Computed values

crystal	symmetry	theory	mean atomic volume [A^3/atom]	expt.
K8Cr4UO18(NO3)2	P-1	r2SCAN	16	-
Yb4As3	I-43d	r2SCAN	24	Yb4As3 (R3c): volume 24.48 Å³/atom (diffraction)
Ca2MgPt4Ga3	P-4m2	r2SCAN	19	-
Cs2TiSe3	Cmcm	r2SCAN+rVV10	34	-
Ag2Te2Se	C2/m	r2SCAN+rVV10	26	-
CsNaMn2Br6	C2/c	r2SCAN+U+rVV10	34	-
Ca2Mg3Cd	P6_3/mmc	r2SCAN	27	-
TiRh2Zn	Fm-3m	r2SCAN	14	-
K2CaZr(C2O4)4·8H2O	I-4	r2SCAN+rVV10	11	-
La2MgPd3Al4	P-4m2	r2SCAN	21	-
Na2PdBr5	Cmcm	r2SCAN+rVV10	29	-
CaPdO3	Pnma	r2SCAN	11	-
TlCaYCl6	P-31c	r2SCAN+rVV10	31	-
Mg3Sb	I4/mmm	r2SCAN	23	-
MnNi2Pt3	Cmmm	r2SCAN	14	-
Na2MgBr4	Cmmm	r2SCAN+rVV10	28	-